Crystal & Symmetry & Case & expt. & Method & Calculated band gap [eV] \\
\hline
V$_2$O$_3$ (vanadium sesquioxide) & C2/m & (1 0 0)-oriented surface, t$_{film}$ = 19.9 Å & bulk V2O3 (phase not stated): band gap = 0.66 eV (low-temperature insulating phase) & HSEsol & 0.00 \\
Eu1 F7 Sn1 & P2$_1$ & - & - & hybrid DFT (HSE06) & 5.12 \\
Al3 Mn1 Rh2 & P4/mmm & - & - & HSEsol & 0.00 \\
V2IrC & P63/mmc & (11-20) surface, 5.6 Å film & - & DFT (r2SCAN) & 0.00 \\
(1 0 0) Au3 Pd4 Ta2 surface & C2/m & t$_{film}$ = 8.4 Å & - & DFT-LDA & 0.00 \\
Sn4HgSe5 & C2/m & - & - & DFT (r2SCAN) & 0.00 \\
PdNi2P & Cmcm & (001) surface, 9.7 Å film & - & HSE03 & 0.00 \\
(1 1 0) Ir1 Ni1 Sc1 Y1 surface & F$\bar{4}$3m & t$_{film}$ = 9.2 Å & - & hybrid DFT (HSE06) & 0.00 \\
Sc4BiTe3 & Pmmm & - & - & OFR2 & 0.00 \\
Ba2MgF6 & I4/mmm & - & - & hybrid DFT (HSE06) & 9.07 \\
(11$\bar{2}$0) Br6 Cs1 Pb1 Tl1 surface & P312 & t$_{film}$ = 3.8 Å & - & hybrid DFT (HSE06) & 3.05 \\
(11$\bar{2}$0) Al2 O6 Pb1 Zr1 surface & P$\bar{3}$m1 & t$_{film}$ = 3.4 Å & - & HISS+SOC & 4.17 \\
Ba1 O6 Se1 Sr1 Zn1 & F$\bar{4}$3m & - & - & LAK & 0.65 \\
(1 0 0) Hf1 N1 Ta2 surface & P4/nmm & t$_{film}$ = 4.9 Å & - & hybrid DFT (HSE06) & 0.00 \\
Hf3 N6 Sc2 Y1 & C2/m & - & - & DFT-LDA & 0.00 \\
(0 0 1) Mg1 Rh2 Si1 surface & Cmcm & t$_{film}$ = 7.0 Å & - & r²SCAN+rVV10 & 0.00 \\
Ca2 Si2 Sr1 Zn2 & R$\bar{3}$m & - & - & HSE12s & 0.00 \\
In1 Te2 Tl3 & Cm & - & - & DFT-LDA & 0.00 \\
Bi2 Ge1 Se4 & R3m & 2D sheet, thickness 1 layer & - & TASK & 0.62 \\
Ca2 O6 Pb1 Sn1 & - & slab model of the (010) surface, thickness ≈ 12 Å, indices referred to the ordered cell & - & hybrid DFT (HSE06) & 2.22 \\
TiPd2In & Fm-3m & (110) surface, 4.5 Å film & - & optB88-vdW & 0.00 \\
TaNbNi2Pt2 & Pmm2 & - & - & MS-PBEl & 0.00 \\
(0 1 0) Al6 Cu1 Ru3 surface & Amm2 & t$_{film}$ = 6.5 Å & - & hybrid DFT (HSE06) & 0.00 \\
Se4 Ti3 & C2/m & - & band gap = 0 eV (metallic, no gap) & DFT (r2SCAN) & 0.00 \\